Task: estimate the DFT-PBEsol result for delafossite copper indium oxide in No. 166 (+1.6% biaxial strain in the (11-20) plane).
Answer: theoretical Eg^dir 0.553 eV

Q: What does HSEsol give for WMo3Se2Te6 in No. 156?
A: The theoretical Eg^dir is 1.056 eV.

Q: What does HSE06@PBE give for Ca2Nb2O7 in Fd-3m?
A: The theoretical Eg^dir is 3.704 eV.

Task: estimate the DFT-HSE06 result for ScIn2GaN4 in No. 8 (at 7.5 GPa).
Answer: theoretical Eg^dir 2.323 eV

Q: What does HSE06@PBE give for Zr3GeO8 in No. 121 (+2% uniaxial strain along [110])?
A: The theoretical Eg^dir is 6.069 eV.

Task: estimate the GW (G₀W₀@PBE) result for SnSiO4 in No. 65 (-0.5% uniaxial strain along [001]).
Answer: theoretical Eg^dir 3.724 eV

Task: estimate the DFT-PBE result for ScTaO4 in P-4m2 (at 5 GPa).
Answer: theoretical Eg^dir 3.020 eV

Q: What does DFT (LDA) give for Li2TaNbO6 in R3?
A: The theoretical Eg^dir is 3.515 eV.

Q: What does DFT-PBEsol give for zinc-blende CdTe in F-43m?
A: The theoretical Eg^dir is 0.617 eV.
In experiments on it, the band gap is 1.44 eV (cubic, direct).

Q: What does vdW-DF give for CGeSi14 in No. 115?
A: The theoretical Eg^dir is 0.360 eV.

Q: What does DFT-PBE give for GaSb (gallium antimonide) (remark: doubtful: the gap is so narrow that the bands may be crossed or inverted)?
A: The theoretical Eg^dir is 0.058 eV.
As measured, it has a band gap of 0.72 eV (sphalerite).

Task: estimate the HSE06+D3(BJ) result for HgSiNP in No. 156.
Answer: theoretical Eg^dir 0.889 eV

Q: What does PBE0@PBE give for a nanosheet of Al2InGaTeSe3 (+2% biaxial strain in its plane)?
A: The theoretical Eg^dir is 3.340 eV.

Task: estimate the DFT-HSE06 result for a sheet of GeBi2S2Te2 (+0.8% uniaxial strain in its plane, at right angles to a shortest lattice vector).
Answer: theoretical Eg^dir 1.583 eV

Q: What does DFT-PBE give for alpha-germanium nitride?
A: The theoretical Eg^dir is 2.310 eV.

Q: What does HSE06@PBE give for c-indium(III) oxide?
A: The theoretical Eg^dir is 2.518 eV.
Measurements on it find a band gap of 2.9 eV (cubic bixbyite).

Task: estimate the DFT-HSE06 result for beta-silicon nitride in No. 176 (+2.4% biaxial strain in the (0001) plane, other dimensions held).
Answer: theoretical Eg^dir 5.917 eV
In experiments on unstrained Si3N4 (cubic spinel, Fd-3m), the band gap is 4.8 eV (powder, soft X-ray absorption and emission spectroscopy).

Q: What does DFT-HSE06 give for AlCu2InO4 in No. 164?
A: The theoretical Eg^dir is 3.380 eV.

Task: estimate the DFT (LDA) result for Zn2SnGeO6 in No. 146 (at 16 GPa).
Answer: theoretical Eg^dir 2.100 eV

Q: What does DFT-r2SCAN give for a sheet of HfSTe?
A: The theoretical Eg^dir is 0.885 eV.

Task: estimate the DFT-HSE06 result for Zn4InAlO7 in P63/mmc.
Answer: theoretical Eg^dir 2.877 eV

Task: estimate the GW (G₀W₀@PBE) result for CdZnSeTe in Pmm2.
Answer: theoretical Eg^dir 1.075 eV

Q: What does RPBE+U give for NaLiH2S2 in Pccm?
A: The theoretical Eg^dir is 3.668 eV.

Q: What does DFT (LDA) give for PbSiP2 in No. 160 (remark: doubtful: the gap is so narrow that the bands may be crossed or inverted)?
A: The theoretical Eg^dir is 0.504 eV.

Task: estimate the SCAN result for ZrC (zirconium carbide) in No. 216 (on the lattice of TiC).
Answer: theoretical Eg^dir 0.713 eV

Q: What does DFT (LDA) give for ZnSnO2 in No. 129 (at 16 GPa)?
A: The theoretical Eg^dir is 0.710 eV.

Task: estimate the HSE06@PBE result for GeSbSe in No. 52.
Answer: theoretical Eg^dir 1.334 eV

Task: estimate the DFT-r2SCAN result for Ta2O5 (tantala) in No. 59.
Answer: theoretical Eg^dir 3.513 eV
When Ta2O5 (Amm2) is measured, the band gap is 4.0 eV (powder, diffuse reflectance).

Task: estimate the r²SCAN+D4 result for LiOH in P4/nmm (-1% biaxial strain in the (001) plane).
Answer: theoretical Eg^dir 4.970 eV

Task: estimate the HSE06@PBE result for Ge5SiN8 in No. 216 (+0.5% uniaxial strain along [001]).
Answer: theoretical Eg^dir 2.990 eV

Task: estimate the HSE06@PBE result for GaAl3As4 in No. 38.
Answer: theoretical Eg^dir 1.895 eV
Experiment gives Ga0.25Al0.75As (alloy, F-43m) a smallest direct gap of 2.42 eV (300 K, Schottky barrier photoresponse).

Q: What does HSE06@PBE give for a nanosheet of In3GaSe4 (+2.4% uniaxial strain in its plane, at right angles to a shortest lattice vector)?
A: The theoretical Eg^dir is 2.002 eV.